Calculated properties

## ordered W₀.₅Mo₀.₅O₃ in No. 103
PET-MAD-S 1.6 (machine-learned potential) results
volume per atom: 13.7 Å³ per atom

## ordered Ta₀.₇₅Nb₀.₂₅S₂, nanosheet, +3% in-plane biaxial strain
PET-MAD-S 1.6 (machine-learned potential) results
remark: without LO-TO splitting
maximum zone-center phonon frequency (no LO-TO splitting): 366 cm⁻¹

## Mn₆FeNi₇ in No. 123, -4.5% equibiaxial strain in (001)
MEAM (force field) results
volume per atom: 12.1 Å³ per atom

## Cu2S in Pn-3m, +3% biaxial strain in the (001) plane, other dimensions held
LDA results
total energy per atom referenced to zero strain: 15.98 meV atom⁻¹
average in-plane stress (tensile positive): 4.359 GPa

## MoSeTe, nanosheet, +3.6% in-plane biaxial strain
HSE06@PBE results
theoretical bandgap: 1.34 eV

## 4H-GeC, -1% equibiaxial strain in (0001)
LDA results
lowest zone-center optical phonon frequency (negative if imaginary): 124.6 cm⁻¹

## ordered Sn₀.₆₂₅Ge₀.₃₇₅ in No. 8, ordering with Cm symmetry, 50% of pairs unlike
GGA-PBEsol results
D(E) averaged from about 0.2 eV below to about 0.2 eV above E_F: 0.089 states/eV per atom
total energy minus that of the Cm configuration in which 75% of pairs are unlike: 14.76 meV atom⁻¹

## ordered MoS₁.₇₅Se₀.₂₅ in No. 160
GGA-PBE results
volume per atom: 18.8 Å³ per atom

## AlScO₃ in No. 221
GGA-PBEsol results
lowest zone-center optical phonon frequency (negative if imaginary): -264.7 cm⁻¹

## In₃Ga₂Al₂P₇ in No. 160
LDA results
theoretical bandgap: 0.92 eV

## HGaO₂ in No. 205
r²SCAN results
remark: doubtful: it includes the strain energy of another functional's geometry
E_form: -1.62 eV per atom
observed: HGaO2 (Pnma): formation enthalpy = -705.1 kJ/mol (powder, from solubility measurements and heat-capacity entropy)

## Y₂Sc₃N₅ in No. 12, +2.4% shear deformation between [001] and [010]
GGA-PBE results
total energy per atom referenced to zero strain: 3.037 meV atom⁻¹
shear stress component: 3.152 GPa

## sphalerite-type CdTe, +3.6% axial strain along [001] at fixed cross-section
PET-OMat-S+D3(BJ) (machine-learned potential) results
remark: without LO-TO splitting
maximum zone-center phonon frequency (no LO-TO splitting): 134 cm⁻¹
observed: unstrained CdTe (F-43m): highest zone-centre phonon = 141 cm⁻¹ (Raman scattering)

## Ba₂MnVO₆ in No. 123
GGA-PBEsol results
mass per unit volume: 6.689 g/cm³
average nearest-neighbor distance: 2.087 Å
length of lattice vector a: 3.916 Å
c lattice constant: 7.715 Å
average distance from the V site to its 6 nearest neighbors: 1.933 Å

## fcc Ag
GGA-PBEsol results
bulk modulus: 119 GPa
observed: bulk modulus = 100 GPa (fcc, commercial purity)

## GaAlAsSb in R3m
PBE+D4 results
lowest zone-center optical phonon frequency (negative if imaginary): 58.24 cm⁻¹